{"formula": "Ba3Ti2S6", "sg": "I4/mmm, no. 139", "case": "+0.5% biaxial strain in the (001) plane", "xc": "r2SCAN", "remark": "doubtful", "strain energy [meV atom⁻¹]": 0.544, "average in-plane normal stress (+ tensile, − compressive) [GPa]": 0.656}
{"formula": "Mg2AuCu", "sg": "Fm-3m, no. 225", "xc": "PBEsol", "remark": "doubtful: two programs disagree under PBEsol", "electrical resistivity at 300 K [μΩ·cm]": 5.7}
{"formula": "Zr2CrMnFe2", "sg": "C2/m, no. 12", "xc": "PBEsol", "theoretical band gap Eg [eV]": 0.00}
{"formula": "SbRhF6", "sg": "R-3", "xc": "HSE06", "remark": "doubtful: it relaxed to a cell whose proportions differ from the given one's by over 8%", "theoretical band gap Eg [eV]": 3.46}
{"formula": "InGa6As5Sb2", "sg": "Imm2, no. 44", "case": "-2% biaxial strain in the (001) plane", "xc": "r2SCAN", "lattice parameter a [Å]": 4.060, "lattice parameter b [Å]": 4.068, "unit cell dimension c [Å]": 41.76, "D_calc [g cm⁻³]": 5.543, "average nearest-neighbor distance ⟨dNN⟩ [Å]": 2.501, "minimum first-shell coordination distance d_min of As [Å]": 2.460}
{"formula": "ordered LiSe0.75S0.25", "sg": "P3m1, no. 156", "case": "+1.8% shear strain between [0001] and [11-20]", "xc": "DD-r²SCANH", "theoretical band gap Eg [eV]": 1.67}
{"formula": "beta-tungsten monoboride", "sg": "Cmcm, no. 63", "case": "+0.5% uniaxial strain along [001]", "xc": "r2SCAN", "remark": "without LO-TO splitting", "highest-frequency Γ mode without LO–TO splitting [1/cm]": 660}
{"formula": "Ca6MgCd3Ga2", "sg": "I4mm", "xc": "r2SCAN", "remark": "without LO-TO splitting", "highest-frequency Γ mode without LO–TO splitting [1/cm]": 212}
{"formula": "Sr2SnO4", "sg": "Cmce", "case": "-2% biaxial strain in the (100) plane", "observed": "unstrained Sr2SnO4 (Cmce): optical gap = 4.6 eV (roughly, at an unstated temperature, by optical absorption)", "xc": "HSE06", "theoretical band gap Eg [eV]": 4.89}
{"formula": "MgRhZn", "sg": "I4mm, no. 107", "xc": "PET-OMAD-S (machine-learned potential)", "GH [GPa]": 49.80, "modulus of elasticity (Hill average) [GPa]": 127.7, "elastic tensor component C11 [GPa]": 152.1, "elastic tensor component C12 [GPa]": 92.96, "elastic tensor component C13 [GPa]": 78.42, "elastic tensor component C33 [GPa]": 104.2}
{"formula": "Mg4ScAg", "sg": "P4/mmm, no. 123", "xc": "PBEsol", "lowest q = 0 optical phonon frequency ν_opt (minus sign if imaginary) [1/cm]": 82.31}
{"formula": "NiSn", "sg": "Pm-3m, no. 221", "xc": "r2SCAN", "remark": "without LO-TO splitting", "highest-frequency Γ mode without LO–TO splitting [1/cm]": 126}